{"compound": "NaLiZnO₂", "space_group": "P3m1, no. 156", "system": "-3.6% [0001] uniaxial strain, lateral dimensions fixed", "method": "r2SCAN meta-GGA", "effective mass of electrons [m0]": 0.32}
{"compound": "MoCu₂", "space_group": "I4/mmm, no. 139", "method": "SG4", "density of states N(E) averaged over approximately EF ± 0.2 eV [states/eV per atom]": 0.634, "average band velocity magnitude at EF [10⁵ m/s]": 5.292, "modulus of rigidity (Hill average) [GPa]": 71.27, "Young's modulus E in the Hill approximation [GPa]": 191.4, "elastic stiffness constant C11 [GPa]": 305.8, "elastic stiffness constant C12 [GPa]": 141.7}
{"compound": "In4SeS", "space_group": "R-3m", "system": "at 1 GPa", "method": "HSE06 hybrid DFT", "calculated electronic band gap [eV]": 0.00}
{"compound": "SiH₄", "space_group": "C2/c, no. 15", "system": "at 4 GPa", "method": "r2SCAN0", "remark": "doubtful: the result may owe much to the strain of another method's geometry", "reflectance R at λ = 589 nm [%]": 7.092, "589 nm refractive index": 1.726, "193 nm refractive index": 1.996}
{"compound": "chlorothiazide (C₇H₆ClN₃O₄S₂)", "space_group": "P1, no. 1", "system": "(001)-plane biaxial strain: +1%", "method": "rVV10", "remark": "doubtful: the cell isn't fully relaxed", "cell volume per atom [Å^3/atom]": 11.4, "measured": "unstrained C7H6ClN3O4S2 (P1): volume 11.34 Å³/atom (130 K, diffraction)"}
{"compound": "Mg₃Hg₂Se₂Te₃", "space_group": "Imm2, no. 44", "method": "DFT (PBEsol)", "wavenumber of the lowest-lying optical phonon at the Brillouin zone centre (negative if imaginary) [cm^-1]": 19.90}
{"compound": "AuCl3", "space_group": "P21/c", "system": "at 2 GPa", "method": "PET-OMAD-S+D3(BJ) (machine-learned potential)", "cell volume per atom [Å^3/atom]": 21.5, "measured": "AuCl3 (P21/c) at ambient pressure: volume 26.81 Å³/atom (diffraction)"}
{"compound": "Ba2AlSiP", "space_group": "P21/m", "method": "r2SCAN meta-GGA", "effective mass of electrons [m0]": 0.42}